Computed values

Task: estimate the HSE06 result for CaMg2Bi2 [P-3m1].
Answer: calculated direct band gap 1.13 eV

Task: estimate the HSE06 result for tetragonal ordered Cd0.75Zn0.25Se [I-42m].
Answer: calculated direct band gap 1.65 eV and calculated Eg (with SOC) 1.52 eV

Experimentally, ZnSe0.8S0.2 (P63mc) has a band gap of 2.84 eV (nanostructure, UV-vis absorption edge).
Task: estimate the HSE06 result for rhombohedral ordered ZnSe0.8S0.2 [R3m].
Answer: calculated direct band gap 2.37 eV, calculated Eg (with SOC) 2.23 eV, ρ 4.97 g cm⁻³ and ΔE vs. competing phases 8 meV atom⁻¹

Task: estimate the r2SCAN result for orthorhombic AlSiCN [Pmn21].
Answer: calculated direct band gap 4.23 eV

Q: What does HSE06 give for CsP3O8 [P-1]?
A: The calculated direct band gap is 6.75 eV.

Q: What does HSE06 give for NaSrTa2O6F [Imma]?
A: The calculated direct band gap is 5.61 eV.

Task: estimate the HSE06 result for tetragonal MgHg2Cd2Te5 [I-4m2].
Answer: calculated direct band gap 1.05 eV

Measurements on K2SrP4O12 (I-4) find a density of 2.838 g/cm³ (tetragonal, X-ray diffraction).
Task: estimate the PBE0 result for tetragonal K2SrP4O12 [I-4].
Answer: calculated direct band gap 8.39 eV, calculated Eg (with SOC) 8.32 eV, ρ 2.76 g cm⁻³ and ΔE vs. competing phases -8 meV atom⁻¹

Q: What does HSE06 give for orthorhombic Sr2GeS4 [Ama2]?
A: The calculated direct band gap is 3.77 eV.

Q: What does HSE06 give for Li4V2F9 [P-3c1]?
A: The calculated direct band gap is 1.97 eV.

Task: estimate the HSE06 result for NaAsTe2 [C2].
Answer: calculated direct band gap 1.28 eV

Q: What does HSE06 give for Ca4Al6O13 [I-43m]?
A: The calculated direct band gap is 5.62 eV.

Q: What does HSE06 give for orthorhombic Cs2P2S6 [Immm]?
A: The calculated direct band gap is 2.93 eV.

Experimentally, InSe (P63/mmc) has a band gap of 1.34 eV (single crystal, 17 K, optical absorption edge) and a density of 5.55 g/cm³ (hexagonal).
Q: What does HSE06+D3 give for beta-InSe [P63/mmc]?
A: The calculated direct band gap is 1.20 eV, the ρ is 5.69 g cm⁻³ and the ΔE vs. competing phases is 9 meV atom⁻¹.

Task: estimate the r2SCANh result for orthorhombic ordered Hg0.25Zn0.75O [Pmn21].
Answer: calculated direct band gap 0.89 eV, ρ 7.38 g cm⁻³ and ΔE vs. competing phases 56 meV atom⁻¹

Task: estimate the HSE06 result for hexagonal Ca3GaN3 [P63/m].
Answer: calculated direct band gap 2.14 eV

In experiments on InSb (F-43m), the band gap is 0.18 eV (sphalerite, at Γ) and the density is 5.8 g/cm³.
Task: estimate the HSE06+D3 result for zinc-blende InSb [F-43m].
Answer: calculated direct band gap 0.61 eV, ρ 5.88 g cm⁻³ and ΔE vs. competing phases -110 meV atom⁻¹

Task: estimate the HSE06 result for monoclinic KNdPdO3 [C2/m] (remark: 4f levels left out).
Answer: calculated direct band gap 2.62 eV

In the lab, Cd2GeO4 (Pnma) shows a band gap of 3.15 eV (powder, photoelectrolysis spectra).
Q: What does HSE06 give for olivine-type Cd2GeO4?
A: The calculated direct band gap is 2.80 eV and the calculated Eg (with SOC) is 2.79 eV.

Task: estimate the HSE06 result for hexagonal BaZnOTe [P63mc].
Answer: calculated direct band gap 2.97 eV

Q: What does HSE06 give for trigonal ZnAlON [P3m1]?
A: The calculated direct band gap is 3.83 eV.

Q: What does HSE06 give for InVO2(SeO3)2 [Pm]?
A: The calculated direct band gap is 3.19 eV and the calculated Eg (with SOC) is 3.18 eV.

Task: estimate the HSEsol result for tetragonal Na2HgGeTe4 [I-42m].
Answer: calculated direct band gap 0.50 eV, ρ 5.93 g cm⁻³ and ΔE vs. competing phases 26 meV atom⁻¹

In experiments on Bi4GeTe7 (P-3m1), the band gap is 0.17 eV (layered, alternating Bi2Te3 quintuple and GeBi2Te4 septuple layers, PbBi4Te7 type, single crystal, 23 K, ARPES).
Task: estimate the r2SCAN+rVV10 result for trigonal Bi4GeTe7 [P-3m1].
Answer: calculated direct band gap 0.79 eV